Within PBEsol, NbNi₆Te₂ (I4mm) (compare: mixture) is found to have a volume V from the PBE functional revised for solids (PBEsol) of 14.49 Å³/atom and an energy of formation ΔE_f (GGA-PBEsol) of -0.233 eV per atom.
Within PBEsol, Ta₅Al₃C (P6₃/mcm) (compare: mixture) is found to have a volume V from the PBE functional revised for solids (PBEsol) of 15.22 Å³/atom and an energy of formation ΔE_f (GGA-PBEsol) of -0.362 eV per atom.
Within PBEsol, Hf₅TaN₆ (C2/m) (compare: mixture) is found to have a volume V from the PBE functional revised for solids (PBEsol) of 11.23 Å³/atom and an energy of formation ΔE_f (GGA-PBEsol) of -1.744 eV per atom.
InSb2Te4 (R-3m) (compare: mixture) was studied in PBEsol, where its volume V from the PBE functional revised for solids (PBEsol) equals 30.60 Å³/atom and its energy of formation ΔE_f (GGA-PBEsol) equals -0.154 eV per atom.
Within PBEsol, Ca₃Bi₂Te₆ (R3̄m) (compare: mixture) is found to have a volume V from the PBE functional revised for solids (PBEsol) of 32.47 Å³/atom and an energy of formation ΔE_f (GGA-PBEsol) of -0.990 eV per atom.
Sr₁₆Ge₇O₂₈(CO₄) (P1) (compare: mixture) was studied in PBEsol, where its volume V from the PBE functional revised for solids (PBEsol) equals 14.38 Å³/atom and its energy of formation ΔE_f (GGA-PBEsol) equals -2.557 eV per atom.
InGe₆Te₈ (R3̄) (compare: mixture) was studied in PBEsol, where its volume V from the PBE functional revised for solids (PBEsol) equals 28.68 Å³/atom and its energy of formation ΔE_f (GGA-PBEsol) equals -0.029 eV per atom.
Within PBEsol, Mn₅Al (Cmmm) (compare: mixture) is found to have a volume V from the PBE functional revised for solids (PBEsol) of 11.06 Å³/atom, an energy of formation ΔE_f (GGA-PBEsol) of -0.045 eV per atom and a largest atomic magnetic moment calculated with the PBEsol functional of 2.44 μB.
mullite-type Bi₂Fe₄O₉ (compare: mixture) was studied in PBEsol, where its volume V from the PBE functional revised for solids (PBEsol) equals 13.22 Å³/atom, its energy of formation ΔE_f (GGA-PBEsol) equals -1.267 eV per atom and its largest atomic magnetic moment calculated with the PBEsol functional equals 3.44 μB. Measurements on it find a volume of 13.43 Å³/atom (diffraction).
hexagonal Pd₂Ge (P6̄2m) (compare: elements) was studied in PBEsol, where its volume V from the PBE functional revised for solids (PBEsol) equals 14.70 Å³/atom and its energy of formation ΔE_f (GGA-PBEsol) equals -0.584 eV per atom.
HfNi₄As₂ (P4₂/mnm) (compare: elements) was studied in PBEsol, where its volume V from the PBE functional revised for solids (PBEsol) equals 12.85 Å³/atom, its energy of formation ΔE_f (GGA-PBEsol) equals -0.553 eV per atom and its largest atomic magnetic moment calculated with the PBEsol functional equals 0.00 μB.
Within PBEsol, TiV₆W₅ (Immm) (compare: elements) is found to have a volume V from the PBE functional revised for solids (PBEsol) of 14.22 Å³/atom, an energy of formation ΔE_f (GGA-PBEsol) of -0.057 eV per atom and a largest atomic magnetic moment calculated with the PBEsol functional of 0.00 μB.